When trigonal ZrSi5C6 [P3m1, No. 156] is calculated with DFT-PBE, the hole mass (harmonic mean over directions) is 0.856 m_e.

We ran DFT-PBEsol on orthorhombic RuW2NbO8 [Cmmm, No. 65] (at 9 GPa) (remark: doubtful) and found that its density of states within about 0.4 eV of the Fermi level is 0.301 states/eV per atom.

We ran PBE+D3(BJ) on hexagonal SbVS4 [P-6m2, No. 187] and found that its density of states within about 0.2 eV of the Fermi level is 0.511 states/eV per atom, its spin polarisation near the Fermi level is -27.09 % and its largest spin moment on one atom is 0.749 μB.

We ran DFT-PBEsol on CoNi2Si6 [P-3m1] (-2.4% uniaxial strain along [0001]) and found that its mean transverse strain is 0.520 %.

When orthorhombic ScSbO4 [Cmmm, No. 65] (under +5.4% shear between [001] and [010]) is calculated with mBJ, the calculated smallest direct gap is 2.947 eV.

When KTaO3 [Pm-3m] (+3% uniaxial strain along [110]) is calculated with DFT-PBEsol, the calculated smallest direct gap is 2.502 eV. Experimentally, unstrained KTaO3 (Pm-3m) has a smallest direct gap of 4.35 eV (single crystal, spectroscopic ellipsometry).

When tetragonal ordered Ba0.5Ca0.5TiO3 [P4/mmm, No. 123] ((001) plane strained biaxially by +1.5%) is calculated with DFT-PBE, the calculated band gap is 1.75 eV.

We ran SevenNet-0 (machine-learned potential) on cubic CoRh2 [Fm-3m, No. 225] and found that its shear modulus (Hill average) is 22.07 GPa, its Young's modulus (Hill average) is 63.15 GPa, its elastic constant C11 is 203.6 GPa, its elastic constant C12 is 124.7 GPa, its elastic constant C44 is 14.65 GPa and its Poisson's ratio (Hill average) is 0.430.

We ran DFT-r2SCAN on trigonal AgInAsCl [P3m1, No. 156] ((0001) plane strained biaxially by +1%) and found that its lattice constant a is 4.329 Å, its lattice constant c is 7.002 Å, its density is 4.867 g/cm³, its mean distance to the nearest neighbour is 2.561 Å, its shortest distance from Ag to its first shell of neighbours is 2.515 Å and its longest distance from Ag to its first shell of neighbours is 2.753 Å.

We ran DFT-PBE on a sheet of rhodium(IV) oxide (biaxial in-plane strain ε = -2%) and found that its lowest optical phonon at the zone centre (negative if imaginary) is 465.0 cm⁻¹.

When AlGaN2 [P3m1] is calculated with SCAN, the hole mass (harmonic mean over directions) is 0.716 m_e.

When Mg3CdZn2Se6 [P3m1] (+3.38% shear strain between [1-100] and [0001]) is calculated with DFT-PBE, the mean electron mass is 0.13 electron masses.

We ran PBE+U on monoclinic Na4Eu2SiAs4 [Cc, No. 9] and found that its largest spin moment on one atom is 6.750 μB.

We ran SevenNet-l3i5 (machine-learned potential) on cubic Cs2AgTiF6 [Fm-3m, No. 225] and found that its energy of formation is -2.77 eV per atom.

When B2 CoTi [Pm-3m, No. 221] is calculated with RPBE, the largest spin moment on one atom is 1.047 μB.

We ran SCAN on cubic ordered BaZr0.5Ti0.5O3 [Fm-3m, No. 225] (remark: doubtful) and found that its hole mass (harmonic mean over directions) is 1.239 m_e.

We ran DFT-PBE on InAl3Sb4 [Pm] and found that its calculated band gap is 0.66 eV.

We ran DFT (LDA) on beta-copper diarsenate and found that its net moment is 0.00 μB per atom.

We ran LAK on monoclinic Sr2HfPbO6 [C2/m, No. 12] and found that its mean electron mass is 0.41 electron masses.

We ran DFT-PBE on orthorhombic K3NiSi4 [Pmmn, No. 59] and found that its lattice constant a is 6.659 Å, its lattice constant b is 12.18 Å and its lattice constant c is 5.548 Å.

We ran SevenNet-l3i5 (machine-learned potential) on layered caesium antimony iodide ((0001) plane strained biaxially by +0.8%) and found that its volume is 51.0 Å³ per atom. In experiments on unstrained Cs3Sb2I9 (P-3m1), the volume is 46.04 Å³/atom (diffraction).

We ran DFT-PBEsol on cubic red copper oxide [Pn-3m, No. 224] (remark: without LO-TO splitting) and found that its top optical phonon is 656 cm⁻¹. Experiment gives Cu2O (Pn-3m) a highest zone-centre phonon of 605 cm⁻¹ (cuprite, single crystal, infrared reflectance with Kramers-Kronig transformation).

When WMoS2Te2 [P-6m2] is calculated with r²SCAN+rVV10 (remark: without LO-TO splitting), the top optical phonon is 437 cm⁻¹.

When monoclinic CuF2 [P21/c] (-4.5% uniaxial strain along [001]) is calculated with DFT-r2SCAN (remark: not the ground state), the net moment is 0.33 μB per atom.